Calculated properties

1. wurtzite magnesia: SevenNet-l3i5 (machine-learned potential) cell volume per atom 12.2 A^3/atom [experiment: MgO (Fm-3m): volume 9.35 Å³/atom (300 K, diffraction)]
2. rhombohedral AlBN₂ (R3m): DFT (r2SCAN) theoretical band gap E_g 3.78 eV
3. alpha-Ta2C (P-3m1), (10-10) surface, 8.0 Å film: DFT-LDA work function 3.40 eV
4. orthorhombic boron nitride (Fmm2), two-dimensional (2D) nanosheet, 1-layer: DFT-LDA average electron effective mass 0.93 m₀
5. orthorhombic LiGeTaO₅ (Pnma): DFT (PBE) hole conductivity effective mass (directional harmonic mean) 2.696 m₀
6. tetragonal InGaAl₂Sb₄ (P4̄m2): MACE-MPA-0+D3(BJ) (machine-learned potential) C44 31.81 GPa
7. monoclinic titanium monoaluminide (C2/m): DFT (PBEsol) cell volume per atom 15.9 A^3/atom
8. tetragonal Co₂ZnSn (P4/mmm), (110) surface plane, 4.3 Å thick film: DFT (PBEsol) surface energy per unit area 1.23 J/m^2
9. TiGeSi (Fdd2), (100) surface, 4.9 Å film: PET-OMAD-S (machine-learned potential) surface energy per unit area 1.45 J/m^2
10. ZrSnGeSiO8 (Pm), N substituting for O (next to 2 Ge and 1 Sn), 6.25% N: DFT (r2SCAN) (remark: doubtful) maximum site-projected spin moment 0.635 μ_B
11. Y3Sc4N7 (C2/m): PET-OMat-S (machine-learned potential) K_0 171 GPa
12. zinc-blende GaAs (F-43m), (110) surface, 10.1 Å film: RPBE theoretical band gap E_g 0.81 eV [experiment: bulk GaAs (zincblende, F-43m): band gap 1.43 eV]
13. B4 magnesium selenide, (101̄0) surface plane, 11.0 Å thick film: DFT (PBEsol) theoretical minimum direct band gap 2.588 eV [experiment: bulk MgSe (zinc blende, F-43m): band gap 4.05 eV (300 K)]
14. CoNiCu, (100) thin film, approximately 12 Å in thickness, {0001}-oriented in the parent hexagonal frame, rhodium in place of the outermost cobalt: DFT (PBEsol) average DOS within approximately ±0.2 eV of the Fermi level 1.123 states/eV per atom, spin polarization near E_F -45.01 %, maximum site-projected spin moment 1.671 μ_B
15. orthorhombic PtAgCuZn (Pmm2), (110) surface plane, 6.7 Å thick film: r2SCAN+D3(BJ)-ATM+SOC (remark: doubtful: it includes the strain energy of another functional's geometry) surface energy per unit area 1.40 J/m^2
16. W2MoReS8 (Pmm2), Nb substituting for W (site 1 of 2), 1 in 4: PBE+D3(BJ) ΔE_sub -2.20 eV